hexagonal barium dibromide (P-62m)
functional: r²SCAN
ΔH$_{f}$: -2.7 eV per atom
measured: BaBr2 (Pnma): formation enthalpy = -757.3 kJ/mol (298 K)

CoMn7 (Fm-3m)
functional: TM
remark: doubtful
ΔH$_{f}$: 0.1 eV per atom

orthorhombic MgTi$_{2}$Pt$_{2}$ (Immm)
functional: HSE
remark: doubtful: it includes the strain energy of another functional's geometry
ΔH$_{f}$: -0.8 eV per atom

hexagonal RbTaSe$_{2}$ (P-6m2)
functional: HSE
remark: doubtful: it includes the strain energy of another functional's geometry
ΔH$_{f}$: -1.0 eV per atom

W2CuRuIr2Rh2 (C222)
functional: OFR2
remark: doubtful: it includes the strain energy of another functional's geometry
ΔH$_{f}$: -0.2 eV per atom

tetragonal Pd$_{2}$CuAl (I4/mmm)
functional: GAM
ΔH$_{f}$: -0.6 eV per atom

monoclinic BeMn$_{3}$Te$_{4}$ (Cm)
functional: SevenNet-0+D3(BJ) (machine-learned potential)
remark: doubtful
ΔH$_{f}$: -0.1 eV per atom

trigonal In$_{5}$GaSb$_{6}$ (P31m)
functional: GGA-PBEsol
ΔH$_{f}$: -0.1 eV per atom

tetragonal La$_{2}$Hf$_{2}$O$_{5}$Se$_{2}$ (I4/mmm)
functional: MACE-MPA-0 (machine-learned potential)
ΔH$_{f}$: -3.2 eV per atom

trigonal Sn$_{5}$Ge$_{4}$C$_{3}$ (P3m1)
functional: r²SCAN
ΔH$_{f}$: 0.6 eV per atom

tetragonal In$_{4}$NP$_{2}$As (P-4m2)
functional: WC
remark: doubtful: it includes the strain energy of another functional's geometry
ΔH$_{f}$: 0.0 eV per atom

HAlO2 (Cmc21)
functional: rVV10
ΔH$_{f}$: -2.4 eV per atom
measured: formation enthalpy = -994.2 kJ/mol (powder, 298 K, high-temperature oxide-melt drop solution calorimetry)